[GW (G0W0@PBEsol)] In3GaSe3S (P3m1): calculated E_gap = 1.00 eV
[r²SCAN+D3(BJ)] orthorhombic NaCdSb (Pnma), biaxially strained by +2.4% in the (100) plane, cell otherwise fixed: calculated E_gap = 0.23 eV
[GW (G0W0@PBE)] trigonal InGaN2 (P3m1), +1% isotropic strain within the (0001) plane: calculated E_gap = 0.50 eV; vs experimental value: In0.5Ga0.5N (alloy, wurtzite, P63mc): band gap = 1.75 eV (film, 295 K, optical absorption)
[LDA+SOC] hexagonal GeSi2C3 (P63mc), -2.4% isotropic strain within the (11-20) plane: calculated E_gap = 1.53 eV